Calculated properties

crystal	space group	case	experiment	functional	remark	workfunction [eV]
Mo3InTe3	P63/m	(0001) surface, 6.9 Å film	-	DFT-PBE	-	4.34
(111)-oriented Ir₂P surface	Fm3̄m	slab thickness = 12.9 Å	-	DFT-PBE	-	4.96
Ba₂GeSi	-	(010)-oriented film, thickness ≈ 8 Å, indices referred to the ordered cell	-	DFT (r2SCAN)	-	3.20
GeSb₂Se₄	R3m	2D slab, 2 monolayers	-	DFT (LDA)	doubtful	4.55
hcp Rh	P63/mmc	(0001) surface, 11.0 Å film	Rh (fcc, Fm-3m): work function = 4.75 eV (polycrystal)	revPBE	-	4.89
W3Mo	Immm	(010) surface, 8.9 Å film	-	DFT-PBE	-	4.46
(100)-oriented NbWSi₄ surface	C2/m	slab thickness = 8.0 Å	-	rev-vdW-DF2	-	4.44
α-TiCl3	R-3	sheet, 2 layers	-	PBE+D3(BJ)	-	5.22
graphite (C)	P6₃/mmc	2D slab, layer count 1	C (graphene, P63/mmc): work function = 4.5 eV (monolayer, UPS)	r2SCAN+rVV10	-	4.26
(112̄0)-oriented HfTaN₂ surface	P6̄m2	slab thickness = 6.0 Å	-	DFT (r2SCAN)	-	4.11
WS₂	-	substitutional Br on the S site (Br_S) in a sheet, 1 in every 24 substituted	-	DFT-PBE	doubtful	3.89
(112̄0)-oriented ZrTiN₂ surface	R3̄m	slab thickness = 9.4 Å	-	DFT-PBE	-	2.75